{"formula": "Ba3CoO5", "sg": "I4/mcm", "xc": "HSE06", "remark": "the magnetic order is undecided", "highest magnetic moment on any atom [Bohr magnetons]": 3.04, "μ_0M [T]": 0.00, "energy of the lowest non-ferromagnetic order relative to the ferromagnetic state [meV per magnetic atom]": 0.0}
{"formula": "ErFeRu", "sg": "Imma", "xc": "r2SCAN+rVV10", "remark": "4f moments left out", "highest magnetic moment on any atom [Bohr magnetons]": 2.78, "μ_0M [T]": 0.63, "magnitude of the spin polarization at the Fermi level [%]": 6, "energy of the lowest non-ferromagnetic order relative to the ferromagnetic state [meV per magnetic atom]": 14}
{"formula": "Sr6TaO8", "sg": "Fm-3m", "xc": "r2SCAN", "remark": "the magnetic order is undecided", "highest magnetic moment on any atom [Bohr magnetons]": 0.02, "μ_0M [T]": 0.04, "magnitude of the spin polarization at the Fermi level [%]": 60}
{"formula": "Fe4CoSiB2", "sg": "I4/mcm", "experiment": "Fe4CoSiB2 (alloy, tetragonal Cr5B3 type, I4/mcm): saturation moment per atom = 0.905 μB (5 K, SQUID magnetometry)", "xc": "r2SCAN", "highest magnetic moment on any atom [Bohr magnetons]": 2.27, "μ_0M [T]": 1.52, "magnitude of the spin polarization at the Fermi level [%]": 54, "energy of the lowest non-ferromagnetic order relative to the ferromagnetic state [meV per magnetic atom]": 24}
{"formula": "CeNiPb", "sg": "Pnma", "xc": "r2SCAN", "highest magnetic moment on any atom [Bohr magnetons]": 0.92, "μ_0M [T]": 0.00, "magnitude of the spin polarization at the Fermi level [%]": 0.00, "energy of the lowest non-ferromagnetic order relative to the ferromagnetic state [meV per magnetic atom]": -4}
{"formula": "Fe15Pt40As", "sg": "P1", "xc": "r2SCAN", "highest magnetic moment on any atom [Bohr magnetons]": 3.46, "μ_0M [T]": 0.89, "magnitude of the spin polarization at the Fermi level [%]": 50, "energy of the lowest non-ferromagnetic order relative to the ferromagnetic state [meV per magnetic atom]": 24}
{"formula": "MnCoP2", "sg": "Pmc2_1", "xc": "r2SCAN", "highest magnetic moment on any atom [Bohr magnetons]": 1.79, "μ_0M [T]": 0.00, "magnitude of the spin polarization at the Fermi level [%]": 0.00, "energy of the lowest non-ferromagnetic order relative to the ferromagnetic state [meV per magnetic atom]": -6}
{"formula": "Bi31OsO32Se16", "sg": "P4mm", "xc": "r2SCAN", "highest magnetic moment on any atom [Bohr magnetons]": 2.89, "μ_0M [T]": 0.00, "energy of the lowest non-ferromagnetic order relative to the ferromagnetic state [meV per magnetic atom]": -6}
{"formula": "LaCu3Si2", "sg": "P6/mmm", "xc": "r2SCAN", "remark": "the magnetic order is undecided", "highest magnetic moment on any atom [Bohr magnetons]": 0.06, "μ_0M [T]": 0.02, "magnitude of the spin polarization at the Fermi level [%]": 13}
{"formula": "ZrMnGe", "sg": "P-62m", "xc": "r2SCAN", "highest magnetic moment on any atom [Bohr magnetons]": 3.50, "μ_0M [T]": 0.65, "magnitude of the spin polarization at the Fermi level [%]": 1, "energy of the lowest non-ferromagnetic order relative to the ferromagnetic state [meV per magnetic atom]": 96}
{"formula": "NbMnB3", "sg": "Cmcm", "xc": "r2SCAN", "highest magnetic moment on any atom [Bohr magnetons]": 2.31, "μ_0M [T]": 0.00, "magnitude of the spin polarization at the Fermi level [%]": 0.00, "energy of the lowest non-ferromagnetic order relative to the ferromagnetic state [meV per magnetic atom]": -18}
{"formula": "CuSn8Ge15O48", "sg": "P1", "xc": "r2SCAN", "remark": "the magnetic order is undecided", "highest magnetic moment on any atom [Bohr magnetons]": 1.07, "μ_0M [T]": 0.04, "energy of the lowest non-ferromagnetic order relative to the ferromagnetic state [meV per magnetic atom]": 0.0}
{"formula": "Sc4CoRu3", "sg": "I4/mmm", "xc": "r2SCAN", "highest magnetic moment on any atom [Bohr magnetons]": 1.32, "μ_0M [T]": 0.00, "magnitude of the spin polarization at the Fermi level [%]": 0.00, "energy of the lowest non-ferromagnetic order relative to the ferromagnetic state [meV per magnetic atom]": -81}
{"formula": "Mg8In7RuF40", "sg": "C2", "xc": "r2SCAN", "remark": "the magnetic order is undecided", "highest magnetic moment on any atom [Bohr magnetons]": 1.88, "μ_0M [T]": 0.05, "energy of the lowest non-ferromagnetic order relative to the ferromagnetic state [meV per magnetic atom]": 0.0}
{"formula": "SrCoOSe", "sg": "P6_3mc", "xc": "r2SCAN+rVV10", "highest magnetic moment on any atom [Bohr magnetons]": 2.16, "μ_0M [T]": 0.00, "energy of the lowest non-ferromagnetic order relative to the ferromagnetic state [meV per magnetic atom]": -30}
{"formula": "FeNiSb4", "sg": "P2/m", "xc": "r2SCAN", "highest magnetic moment on any atom [Bohr magnetons]": 1.44, "μ_0M [T]": 0.00, "magnitude of the spin polarization at the Fermi level [%]": 0.00, "energy of the lowest non-ferromagnetic order relative to the ferromagnetic state [meV per magnetic atom]": -14}
{"formula": "Nd2Tc2O7", "sg": "Fd-3m", "xc": "r2SCAN", "remark": "4f moments left out", "highest magnetic moment on any atom [Bohr magnetons]": 1.71, "μ_0M [T]": 0.00, "energy of the lowest non-ferromagnetic order relative to the ferromagnetic state [meV per magnetic atom]": -63}
{"formula": "Li3FeN2", "sg": "Ibam", "xc": "r2SCAN", "highest magnetic moment on any atom [Bohr magnetons]": 2.97, "μ_0M [T]": 0.00, "energy of the lowest non-ferromagnetic order relative to the ferromagnetic state [meV per magnetic atom]": -741}
{"formula": "Mn3Co2", "sg": "R-3m", "xc": "r2SCAN", "highest magnetic moment on any atom [Bohr magnetons]": 3.41, "μ_0M [T]": 0.00, "magnitude of the spin polarization at the Fermi level [%]": 0.00, "energy of the lowest non-ferromagnetic order relative to the ferromagnetic state [meV per magnetic atom]": -64}
{"formula": "Fe4GaAl3", "sg": "I4/mmm", "xc": "r2SCAN", "highest magnetic moment on any atom [Bohr magnetons]": 2.38, "μ_0M [T]": 0.00, "magnitude of the spin polarization at the Fermi level [%]": 0.00}
{"formula": "Y36NbW5O72", "sg": "P-1", "xc": "r2SCAN", "remark": "the magnetic order is undecided", "highest magnetic moment on any atom [Bohr magnetons]": 0.04, "μ_0M [T]": 0.01, "magnitude of the spin polarization at the Fermi level [%]": 65}
{"formula": "KCeGeSe4", "sg": "P2_1", "xc": "r2SCAN", "remark": "the magnetic order is undecided", "highest magnetic moment on any atom [Bohr magnetons]": 1.02, "μ_0M [T]": 0.06, "energy of the lowest non-ferromagnetic order relative to the ferromagnetic state [meV per magnetic atom]": 0.0}
{"formula": "CuNi2O4", "sg": "Fd-3m", "xc": "r2SCAN", "highest magnetic moment on any atom [Bohr magnetons]": 0.82, "μ_0M [T]": 0.17, "magnitude of the spin polarization at the Fermi level [%]": 100}
{"formula": "GdIr2B2", "sg": "Fddd", "xc": "r2SCAN", "highest magnetic moment on any atom [Bohr magnetons]": 7.10, "μ_0M [T]": 1.16, "magnitude of the spin polarization at the Fermi level [%]": 23, "energy of the lowest non-ferromagnetic order relative to the ferromagnetic state [meV per magnetic atom]": 6}
{"formula": "tetragonal perovskite KCrF3", "experiment": "KCrF3 (C2/m): ordered moment = 3.34 μB (for Cr, at 10 K, by neutron diffraction, on a polycrystal)", "xc": "r2SCAN+U", "highest magnetic moment on any atom [Bohr magnetons]": 3.10, "μ_0M [T]": 0.00, "energy of the lowest non-ferromagnetic order relative to the ferromagnetic state [meV per magnetic atom]": -4}
{"formula": "EuY", "sg": "P-3m1", "xc": "r2SCAN", "highest magnetic moment on any atom [Bohr magnetons]": 7.38, "μ_0M [T]": 1.16, "magnitude of the spin polarization at the Fermi level [%]": 62, "energy of the lowest non-ferromagnetic order relative to the ferromagnetic state [meV per magnetic atom]": 9}
{"formula": "GdTa3O9", "sg": "P2_1/m", "xc": "r2SCAN", "remark": "the magnetic order is undecided", "highest magnetic moment on any atom [Bohr magnetons]": 6.89, "μ_0M [T]": 0.00, "energy of the lowest non-ferromagnetic order relative to the ferromagnetic state [meV per magnetic atom]": 0.0}
{"formula": "Mn4Fe3Al", "sg": "Cm", "xc": "r2SCAN", "highest magnetic moment on any atom [Bohr magnetons]": 3.64, "μ_0M [T]": 1.59, "magnitude of the spin polarization at the Fermi level [%]": 38}
{"formula": "FeCo6", "sg": "R-3m", "xc": "r2SCAN", "highest magnetic moment on any atom [Bohr magnetons]": 2.96, "μ_0M [T]": 2.16, "magnitude of the spin polarization at the Fermi level [%]": 73, "energy of the lowest non-ferromagnetic order relative to the ferromagnetic state [meV per magnetic atom]": 126}
{"formula": "La4WSi5O18", "sg": "P1", "xc": "r2SCAN", "highest magnetic moment on any atom [Bohr magnetons]": 0.72, "μ_0M [T]": 0.06}
{"formula": "Ca24Co5CrO36", "sg": "P-3", "xc": "r2SCAN+U", "remark": "the magnetic order is undecided", "highest magnetic moment on any atom [Bohr magnetons]": 1.66, "μ_0M [T]": 0.04, "energy of the lowest non-ferromagnetic order relative to the ferromagnetic state [meV per magnetic atom]": 0.0}
{"formula": "Cu16Hg7MnGe8S32", "sg": "Cm", "xc": "r2SCAN", "remark": "the magnetic order is undecided", "highest magnetic moment on any atom [Bohr magnetons]": 4.20, "μ_0M [T]": 0.05, "energy of the lowest non-ferromagnetic order relative to the ferromagnetic state [meV per magnetic atom]": 0.0}